First-principles data

Task: estimate the r²SCAN+SOC result for Sc2PBi (P6_3/mmc).
Answer: electronic DOS in a window of about ±0.2 eV centered on the Fermi energy 0.462 states/eV per atom

Q: What does r2SCAN give for Co3ZnC (Pm-3m)?
A: The electronic DOS in a window of about ±0.2 eV centered on the Fermi energy is 0.780 states/eV per atom, the electron spin polarization in an energy window around E_F is -59.28 % and the largest single-site spin moment (m_max) is 1.573 Bohr magnetons.

Task: estimate the PBEsol+SOC result for CuIn2AsSe2 (I-4m2) (under biaxial strain of -1.5% in the (001) plane).
Answer: cell volume per atom 25 Å³ per atom

Q: What does LDA give for ScGaAl2N4 (scandium gallium aluminum nitride) (Pm) (-1.5% (100) biaxial strain, out-of-plane dimension fixed)?
A: The theoretical minimum direct energy gap is 3.417 eV.

Q: What does HSE06 give for TiBiS2 (titanium bismuth sulfide) (P-6m2) ([11-20], [0001] shear strain component = +5.4%)?
A: The magnetic moment per atom is 0.2 μB/atom.

Task: estimate the PBEsol result for BaSr2O3 (barium strontium oxide) (Cmcm).
Answer: average high-frequency dielectric constant 4.266 and n_avg (long-wavelength limit, mean over directions) 2.066

Task: estimate the PBEsol result for TaC (Cmcm).
Answer: electronic DOS in a window of about ±0.2 eV centered on the Fermi energy 0.270 states/eV per atom, mean magnitude of the group velocity on the Fermi surface 7.179 10⁵ m/s, intraband plasma frequency ω_p (isotropic average) 5.623 eV and directionally averaged resistivity–mean free path product 11.81 10⁻¹⁶ Ω m²
Measurements on TaC (Fm-3m) find a plasma energy of 7.9 eV (fit to optical phase data).

Task: estimate the Stillinger-Weber (force field) result for ordered Cd0.2Zn0.8Te (R3m).
Answer: G_H 20.41 GPa, VRH Young's modulus 53.93 GPa, elastic tensor component C11 82.66 GPa, elastic tensor component C12 38.21 GPa, elastic tensor component C13 33.39 GPa and elastic tensor component C33 77.48 GPa

Q: What does r2SCAN give for Ga2Al2PSb2As (C2)?
A: The mean As–neighbor distance (4 nearest neighbors) is 2.471 Å and the mean Sb–neighbor distance (4 nearest neighbors) is 2.647 Å.

Q: What does PBEsol give for Li2MgGeS4 (I-4)?
A: The ΔE_f is -1.1 eV per atom.

Q: What does r2SCAN give for Ba2WO5 (barium tungsten oxide) (Pnma) (+1% [001] uniaxial strain)?
A: The cell volume per atom is 15 Å³ per atom.

Q: What does BEEF-vdW give for tetragonal TaNi3?
A: The cell volume per atom is 13 Å³ per atom.
Measurements on TaNi3 (I4/mmm) find a volume of 12.26 Å³/atom (diffraction).